{"formula": "Sc2Cu3Al5", "sg": "Cmc2_1", "xc": "r2SCAN", "volume [Å³/atom]": 15.8}
{"formula": "BaGa2Ge2O8", "sg": "P2_1/c", "xc": "HSE06", "volume [Å³/atom]": 15.9, "experiment": "volume 15.61 Å³/atom (diffraction)"}
{"formula": "Sr2PtSi3", "sg": "P6/mmm", "xc": "r2SCAN", "volume [Å³/atom]": 23.0}
{"formula": "Cs4ZnP2", "sg": "R-3m", "xc": "r²SCAN+U", "volume [Å³/atom]": 43.2}
{"formula": "ScSbTe3", "sg": "R3m", "xc": "HSE06+D3", "volume [Å³/atom]": 28.9}
{"formula": "GaRh2V3O12", "sg": "P-1", "xc": "r²SCAN+U", "volume [Å³/atom]": 12.9}
{"formula": "Cu2Cr3TiSe8", "sg": "R-3m", "xc": "r2SCAN", "volume [Å³/atom]": 20.2}
{"formula": "ε-zinc dihydroxide", "xc": "r²SCAN+D4", "volume [Å³/atom]": 10.3, "experiment": "volume 10.69 Å³/atom (diffraction)"}
{"formula": "Cu2MgSiTe4", "sg": "I-42m", "xc": "HSE06", "volume [Å³/atom]": 28.0}
{"formula": "ZnV4(PO4)6", "sg": "P-1", "xc": "r²SCAN+U", "volume [Å³/atom]": 11.5}
{"formula": "TlNb12Te16", "sg": "Cm", "xc": "r²SCAN+rVV10", "volume [Å³/atom]": 25.2}
{"formula": "MgZn9Al2", "sg": "I41/amd", "xc": "r2SCAN", "volume [Å³/atom]": 15.9}
{"formula": "Pd8Te", "sg": "I4/mmm", "xc": "r2SCAN", "volume [Å³/atom]": 15.6}
{"formula": "Hf3ZrN4", "sg": "P6_3/mmc", "xc": "r2SCAN", "volume [Å³/atom]": 11.7}
{"formula": "CuPt-ordered In2SbAs", "xc": "r²SCAN+rVV10", "volume [Å³/atom]": 31.4}
{"formula": "CuBCl4", "sg": "P-42c", "xc": "r²SCAN+rVV10", "volume [Å³/atom]": 20.9}
{"formula": "Ag2HgSnTe4", "sg": "I-4", "xc": "HSEsol", "volume [Å³/atom]": 32.7}
{"formula": "Cd3ZnS4", "sg": "P-43m", "xc": "r2SCAN", "volume [Å³/atom]": 23.8}
{"formula": "GeSi2O6", "sg": "C2/c", "xc": "r2SCAN", "volume [Å³/atom]": 14.4}
{"formula": "In2S (diindium sulfide)", "sg": "P-3m1", "xc": "r²SCAN+rVV10", "volume [Å³/atom]": 24.8}
{"formula": "Sm3Rh3Al", "sg": "Cmcm", "xc": "r2SCAN", "volume [Å³/atom]": 21.2}
{"formula": "In2TeS5", "sg": "P1", "xc": "r²SCAN+rVV10", "volume [Å³/atom]": 27.6}
{"formula": "LuPtSn", "sg": "P-62m", "xc": "r2SCAN", "volume [Å³/atom]": 20.8}
{"formula": "CaPr2BeO5", "sg": "Pna2_1", "xc": "r2SCAN", "volume [Å³/atom]": 12.5}